Computed values

monoclinic Sb2Se3 [No. 12] / PET-OMat-S+D3(BJ) (machine-learned potential) / volume: 26.7 Å³ per atom; vs expt.: Sb2Se3 (Pnma): volume 26.92 Å³/atom (diffraction)
cubic perovskite SrSnO3 / AM05 / volume: 13.5 Å³ per atom; vs expt.: SrSnO3 (Pnma): volume 13.13 Å³/atom (diffraction)
cubic SrTiO3 [Pm-3m], +1.6% uniaxial strain along [110] / r²SCAN+rVV10 / volume: 12.0 Å³ per atom; vs expt.: unstrained SrTiO3 (Pm-3m): volume 11.91 Å³/atom (diffraction)
cubic K2Sn2O3, +1.6% biaxial strain in the (111) plane / DFT (PBEsol) / volume: 21.0 Å³ per atom; vs expt.: unstrained K2Sn2O3 (R-3m): volume 21.28 Å³/atom (diffraction)
monoclinic NaLiMo2O4 [No. 12] / DFT (PBEsol) / volume: 9.8 Å³ per atom
RhNi5Al6 [P4/mmm] / DFT (PBEsol) / volume: 12.0 Å³ per atom
monoclinic PtNiGeSi [No. 6], at 2.5 GPa / PET-OMAD-S (machine-learned potential) / volume: 13.8 Å³ per atom
Pb3ZrTi2O9 [P4mm] / DFT (PBEsol) (remark: doubtful: it relaxed to a cell whose proportions differ from the given one's by over 8%) / volume: 13.1 Å³ per atom
monoclinic HfWZr2Si4 [No. 6] / DFT (PBEsol) / volume: 16.2 Å³ per atom
orthorhombic TiVW2N2 [No. 20], -2% biaxial strain in the (001) plane / DFT (PBE) / volume: 11.4 Å³ per atom
monoclinic Pb2ZrSnSe6 [No. 8] / DFT (PBEsol) / volume: 31.3 Å³ per atom
tetragonal TlRbSn2I6 [No. 123] / PBE+D3(BJ) / volume: 47.2 Å³ per atom
monoclinic ZrTi3O8 [No. 8] / CHGNet 0.3.0 (machine-learned potential) / volume: 13.0 Å³ per atom
CdZnSeTe [R3m], -2.4% biaxial strain in the (10-10) plane / PET-OMat-S (machine-learned potential) / volume: 28.9 Å³ per atom
hexagonal YCrGe3 [No. 194] / PET-OMat-S (machine-learned potential) / volume: 18.2 Å³ per atom
PbSiBi2 [P3m1] / DFT (PBE) / volume: 29.9 Å³ per atom